Simulation summary

Calculations on monoclinic Mg2HgIn2Pb in Pm, No. 6 (biaxially strained by -1% in the (010) plane) with PBEsol (remark: doubtful) yield a strain-induced change in total energy of 1.125 meV/atom.
Calculations on orthorhombic BaSrZrTiO6 in Pmm2, No. 25 (ε_[001] = +0.75%, uniaxial) with PBE yield a cell length a of 5.746 angstrom, a lattice parameter b of 5.753 angstrom, a length of lattice vector c of 4.241 angstrom, a mass density of 5.449 g/cm³, an avg. NN distance r_NN of 2.125 angstrom and a shortest Ba–neighbor distance in the first coordination shell of 2.856 angstrom.
Calculations on monoclinic GaY2BN4 in Pm, No. 6 with PBEsol yield an effective mass of electrons of 0.99 mₑ.
Calculations on tetragonal ScCo4Al8 in I4/mmm, No. 139 (+1.6% biaxial strain parallel to (110), zero out-of-plane strain) with LDA yield a DOS near E_F (about ±0.4 eV) of 0.669 states/eV per atom.
With PET-OMat-S (machine-learned potential), we obtain for monoclinic SnCSi in Cm, No. 8 a formation enthalpy of 0.52 eV atom⁻¹.
With LDA, we obtain for tetragonal BaCaNb2O6 in P4/mmm, No. 123 a DOS near E_F (about ±0.2 eV) of 0.236 states/eV per atom.
Calculations on trigonal W2Mo2S7Se in P3m1, No. 156 (+2% biaxial strain parallel to (0001), zero out-of-plane strain) with PBE+D3(BJ) (remark: doubtful: the gap is so narrow that the bands may be inverted) yield an orientationally averaged effective hole mass (harmonic average) of 0.791 mₑ.
Calculations on WSe3 in P21/c with WC (remark: doubtful: it includes the strain energy of another functional's geometry) yield a formation enthalpy of -0.08 eV atom⁻¹.
With PBE, we obtain for orthorhombic HfZr2NbO8 in Pmm2, No. 25 a mass density of 7.120 g/cm³, an avg. NN distance r_NN of 2.066 angstrom, a cell length a of 3.603 angstrom, a lattice parameter b of 3.603 angstrom, a length of lattice vector c of 10.45 angstrom and an average Nb-site bond length (4 nearest neighbors) of 2.046 angstrom.
Calculations on MoSSe in P-6m2 (+1% biaxial strain in the (0001) plane) with PBE+D3(BJ) yield a cell length a of 3.242 angstrom, a length of lattice vector c of 12.36 angstrom, a mass density of 6.111 g/cm³, an avg. NN distance r_NN of 2.471 angstrom, a shortest Mo–neighbor distance in the first coordination shell of 2.421 angstrom and a largest Mo–ligand distance in the first coordination shell of 2.521 angstrom.
With PBEsol, we obtain for monoclinic Ag3Cu3Sn2 in Pm, No. 6 (biaxially strained by +1.5% in the (001) plane) a DOS near E_F (about ±0.2 eV) of 0.286 states/eV per atom and a direction-averaged in-plane stress σ_ip (positive for tension) of 2.397 GPa.
With LDA, we obtain for rhombohedral Y2Ni2SiTe in R3m, No. 160 (biaxially strained by -1% in the (0001) plane) a strain-induced change in total energy of 2.027 meV/atom and a direction-averaged in-plane stress σ_ip (positive for tension) of -1.683 GPa.
With EAM (force field), we obtain for orthorhombic Fe3Pt4Ni5 in Amm2, No. 38 (biaxially strained by +1.5% in the (010) plane) an average volume per atom of 12.2 Å^3/atom.
With PBEsol, we obtain for monoclinic MgZnBi4O12 in Pm, No. 6 (biaxially strained by -1.6% in the (001) plane) an average volume per atom of 13.1 Å^3/atom.
With LAK, we obtain for cubic LiF (lithium fluoride) in F-43m, No. 216 (at p = 6 GPa) an enthalpy referenced to the rock salt (B1) polymorph of 122.5 meV/atom.
Calculations on tetragonal LiAgIn2Se4 in I-4, No. 82 with r²SCAN yield a calculated direct band gap of 1.273 eV.
Calculations on monoclinic BaPI in Cc, No. 9 with SevenNet-l3i5 (machine-learned potential) yield a wavenumber of the lowest-lying optical phonon at the Brillouin zone centre (negative if imaginary) of 30.81 cm^-1.
With SevenNet-l3i5 (machine-learned potential), we obtain for TaSiC2 in P3m1 a wavenumber of the lowest-lying optical phonon at the Brillouin zone centre (negative if imaginary) of 33.54 cm^-1.
With PBE, we obtain for TiGeSi in C2/c (+1% uniaxial strain along [001]) a DOS near E_F (about ±0.2 eV) of 0.384 states/eV per atom, a strain-induced change in total energy of 1.250 meV/atom and a uniaxial tensile stress (negative in compression) of 2.702 GPa.
Calculations on tetragonal RbGaH4 in I-4m2, No. 119 (+1.5% [001]/[110] shear strain) with LDA yield an effective mass of electrons of 0.35 mₑ.
With PBE+D3(BJ), we obtain for hexagonal W3TiS4Se4 in P-6m2, No. 187 a mass density of 7.683 g/cm³, an avg. NN distance r_NN of 2.474 angstrom, a cell length a of 3.239 angstrom, a length of lattice vector c of 24.83 angstrom and an average Ti-site bond length (6 nearest neighbors) of 2.515 angstrom.
Calculations on Cs2MgH2F2 in I4/mmm (+3% uniaxial strain along [001]) with HSE06@PBE yield a calculated electronic band gap of 4.84 eV.
With r²SCAN, we obtain for rhombohedral KBe2BO3F2 in R32, No. 155 (at p = 10 GPa) an average volume per atom of 8.9 Å^3/atom. Experiment gives KBe2BO3F2 (R32) at ambient pressure a volume of 11.78 Å³/atom (diffraction).
With PBE, we obtain for delta-niobium(III) nitride a DOS near E_F (about ±0.2 eV) of 0.475 states/eV per atom and a Fermi velocity averaged over the Fermi surface of 8.579 10⁵ m/s.
Calculations on CuInCr2Se6 in R3 with HSE06 yield a magnetic moment per atom of 0.45 Bohr magnetons per atom.
Calculations on a two-dimensional structure of SnSSe with HSEsol yield a calculated electronic band gap of 1.63 eV.
With GFN1-xTB (tight binding), we obtain for 6H-carborundum a calculated electronic band gap of 2.27 eV. When SiC (P63mc) is measured, the band gap is 2.86 eV (α (mainly 6H), 298 K).
Calculations on tetragonal RuNiSi2 in P4/mmm, No. 123 (at p = 1.5 GPa) with r²SCAN yield a DOS near E_F (about ±0.2 eV) of 0.287 states/eV per atom and a Fermi velocity averaged over the Fermi surface of 5.230 10⁵ m/s.
Calculations on Ti3Hf in P63/mmc (on the lattice of Ti3Al) with PBEsol yield a calculated electronic band gap of 0.00 eV.
With PBE+D4, we obtain for tetragonal KLaBi in I4/mmm, No. 139 (+4.5% [001]/[100] shear strain) a DOS near E_F (about ±0.2 eV) of 0.668 states/eV per atom.
With GFN1-xTB (tight binding), we obtain for tetragonal Ti2CN in P4/mmm, No. 123 an average volume per atom of 9.5 Å^3/atom.
With PBE, we obtain for a sheet of GaS (on the lattice of GaSe) (remark: without LO-TO splitting) a highest Γ-point phonon frequency of 315 cm^-1.